Simulation summary

PBEsol predicts that ordered In₀.₂₅Al₀.₇₅P (Amm2) (+1% (100) biaxial strain) has a static permittivity of 11.4.
In the lab, unstrained TlCl (Pm-3m) shows a static permittivity of 31.9 (dielectric measurement at 2 MHz). PBEsol gives rock-salt TlCl (Fm-3m) (+2% biaxial strain parallel to (110), zero out-of-plane strain) a static permittivity of 25.5.
r2SCAN+D3(BJ) gives C₁₁H₂₀P₂O₃ (P1) (remark: doubtful: the cell isn't fully relaxed) a static permittivity of 3.1.
PBEsol gives lithiotantite (LiTa₃O₈) a static permittivity of 28.6.